DFT results

Q: What does PET-OMat-S (machine-learned potential) give for GaAlPSb (R3m, rhombohedral)?
A: The formation energy is -0.28 eV/atom.

Task: estimate the GGA-PBEsol result for VMnB$_2$ (Amm2, orthorhombic).
Answer: Poisson's ratio (Hill average) 0.210, longitudinal speed of sound in a polycrystal 9.310 km/s, transverse speed of sound in a polycrystal 5.642 km/s and elastic Debye temperature 912.2 K

Task: estimate the LDA result for the Pd$_3$PtTe$_4$(10-10) surface (P-3m1, trigonal) (10.8-Å-thick slab).
Answer: work function 4.95 eV

Task: estimate the GGA-PBE result for the monoclinic Ga$_2$O$_3$(100) surface (12.1-Å-thick slab).
Answer: calculated band gap 2.02 eV
In experiments on bulk Ga2O3 (β, C2/m), the optical gap is 4.7 eV (single crystal, (100) face, UV transmission).

Task: estimate the HSE06 result for Al substituting for C in SiCO4 (P21) (1 in 4).
Answer: calculated widest gap near the Fermi level 7.152 eV, calculated gap between filled and empty levels 0.338 eV, net spin moment of the cell 1 μB and largest spin moment on one atom 0.285 μB

Q: What does B3LYP give for ordered In$_{0.4}$Ga$_{0.6}$N (R3m, rhombohedral)?
A: The calculated widest gap near the Fermi level is 1.754 eV and the calculated gap between filled and empty levels is 1.754 eV.
In experiments on In0.4Ga0.6N (alloy, P63mc), the band gap is 2.05 eV (film, optical transmission).

Q: What does r²SCAN give for the TiMoCo(010) surface (Ima2, orthorhombic) (11.7-Å-thick slab)?
A: The density of states within about 0.2 eV of the Fermi level is 1.114 states/eV per atom.

Q: What does r²SCAN give for the BiCuSeO(100) surface (P4/nmm, tetragonal) (5.8-Å-thick slab)?
A: The mean distance to the nearest neighbour is 2.297 Å, the distance between the film's outermost nuclei is 4.417 Å and the shortest distance between two atoms is 2.171 Å.

Q: What does HSE06 give for a 2D sheet of BAs (P6$_3$/mmc, hexagonal) (N = 3 layers)?
A: The calculated smallest direct gap is 0.395 eV.
Experimentally, bulk BAs (F-43m) has a smallest direct gap of 4.12 eV (298 K, ellipsometry).

Task: estimate the GGA-PBEsol result for a Vac$_{La}$[0] center in LaRu$_2$As$_2$ (I4/mmm, tetragonal) (25 atoms per supercell).
Answer: density of states within about 0.4 eV of the Fermi level 0.466 states/eV per atom

Task: estimate the GGA-PBE result for a (001)-oriented film of FeB (t ≈ 8 Å, outermost Fe atoms replaced with Mn).
Answer: magnetic moment 0.98 μB/atom

Task: estimate the r2SCAN+D3(BJ) result for a Cl$_{O}$ center (site 1 of 3) in BaSrTa$_2$O$_6$ (P4/mmm, tetragonal) (1 out of 24).
Answer: substitution energy 5.24 eV